1. Y2Fe17C (C2/m): DFT-PBE unit cell dimension a 9.592 Å, lattice constant b 8.592 Å, unit-cell parameter c 6.399 Å, ∠(a, c) of the conventional cell 99.00 degrees
2. cubic barium titanium oxide (Pm-3m): revTPSS isotropic shear modulus μ (Hill approximation) 116.8 GPa, polycrystalline Young's modulus (Hill) 286.2 GPa, C11 313.1 GPa, C12 104.1 GPa, C44 125.8 GPa [experimental value: Young's modulus 120 GPa (cubic, ceramic, above Tc), C11 214 GPa (cubic), C12 140 GPa (cubic), C44 108 GPa (cubic, single crystal, paraelectric phase); BaTiO3 (tetragonal, P4mm): shear modulus 67 GPa (293 K, polycrystal average from single-crystal data)]
3. mitrofanovite Pt3Te4 (R-3m): DFT (LDA) mean density of states in a window of roughly ±0.2 eV centred on E_F 0.336 states/eV per atom
4. greenockite (cadmium(II) sulfide), +2.4% (11-20) biaxial strain, out-of-plane dimension fixed: rSCAN conduction-band effective mass 0.14 m0 [experimental value: unstrained CdS (P63mc): electron mass 0.21 m_e (average weighted mass)]
5. In2ClBr, sheet, +3% biaxial strain in its plane: WC m_h* (harmonic average over directions) 0.599 m0
6. rutile iridium dioxide: DFT-PBEsol density ρ 11.84 g cm⁻³, average nearest-neighbor distance 1.950 Å, unit cell dimension a 4.467 Å, unit-cell parameter c 3.151 Å, average Ir-site bond length (6 nearest neighbors) 1.974 Å [experimental value: density 11.7 g/cm³ (tetragonal, 298 K), a = 4.499, c = 3.146 Å (rutile)]
7. KRbCr2O3 (R-3m), at 3 GPa: DFT-PBE atomic volume 21.2 Å³ per atom
8. InS (indium(II) sulfide) (C2/m): PBE+D3(BJ) atomic volume 22.9 Å³ per atom [experimental value: InS (Pnnm): volume 23.29 Å³/atom (diffraction)]
9. Ba2SnPbO6 (Fm-3m), -1% biaxial strain in the (001) plane: DFT-HSE06 calculated VBM–CBM gap 0.50 eV
10. InGaO3 (R-3): DFT-r2SCAN unit cell dimension a 5.238 Å, unit-cell parameter c 14.14 Å, density ρ 6.895 g cm⁻³, average nearest-neighbor distance 1.989 Å, shortest Ga nearest-neighbour distance 1.958 Å, longest center-to-vertex distance in the Ga coordination polyhedron 2.069 Å
11. InPtZn (Imma), uniaxially strained by -1.2% along [001]: PET-OMat-S (machine-learned potential) strain energy E_s 0.967 meV/atom, axial stress under uniaxial loading (tensile positive) -1.319 GPa
12. Mn6AlGaC2 (Fm-3m), +1.6% uniaxial strain along [111], other dimensions held: DFT-PBE electron spin polarization in an energy window around E_F -38.92 %, largest local magnetic moment (spin contribution) 1.378 μB, strain energy E_s 2.839 meV/atom, axial stress under uniaxial loading (tensile positive) 5.224 GPa
13. ordered Ga0.5Al1.5S3 (R3): DFT-PBE unit cell dimension a 6.107 Å, unit-cell parameter c 16.54 Å, density ρ 3.199 g cm⁻³, average nearest-neighbor distance 2.395 Å, shortest S nearest-neighbour distance 2.386 Å, longest center-to-vertex distance in the S coordination polyhedron 2.579 Å
14. ordered InTe0.25Se0.25S0.5, ultrathin sheet: DFT (LDA) (remark: doubtful) electron affinity (EA) 4.35 eV
15. ordered Zr0.5Ti0.5Si (P2_1/m): DFT-PBEsol (remark: doubtful: it includes the strain energy of another functional's geometry) enthalpy of formation -0.90 eV atom⁻¹
16. ordered VSe1.5Te0.5, ultrathin sheet: DFT-r2SCAN (remark: doubtful) electron affinity (EA) 4.90 eV
17. VSnS4, ultrathin sheet, in-plane strain: -2%, biaxial: DFT-PBEsol mean density of states in a window of roughly ±0.2 eV centred on E_F 0.471 states/eV per atom, electron spin polarization in an energy window around E_F 30.54 %, largest local magnetic moment (spin contribution) 0.495 μB, strain energy E_s 8.433 meV/atom, mean in-plane 2D stress (positive = tensile) -1.800 N/m
18. ordered WSe1.5Te0.5 (P-3m1): rev-vdW-DF2 conduction-band effective mass 0.59 m0
19. Ag (Im-3m): PET-OMAD-S (machine-learned potential) energy relative to fcc 34.24 meV/atom
20. PtNi3Al4 (Pm), uniaxially strained by +2% along [010]: DFT-PBEsol calculated VBM–CBM gap 0.00 eV
21. CdGeS2 (I4/mcm): rev-vdW-DF2 unit cell dimension a 8.407 Å, unit-cell parameter c 5.867 Å, density ρ 3.991 g cm⁻³, average nearest-neighbor distance 2.449 Å, shortest Ge nearest-neighbour distance 2.288 Å, longest center-to-vertex distance in the Ge coordination polyhedron 2.288 Å
22. Mg3Zn3SSe5 (P3m1): PET-OMAD-S (machine-learned potential) (remark: without LO-TO splitting) top zone-centre optical mode 334 1/cm
23. MnNbO4 (Cmmm): DFT-PBEsol (remark: not the ground state) enthalpy of formation -2.30 eV atom⁻¹
24. Co2Ni3Si10 (Immm), +2% (001) biaxial strain: GFN1-xTB (tight binding) atomic volume 14.6 Å³ per atom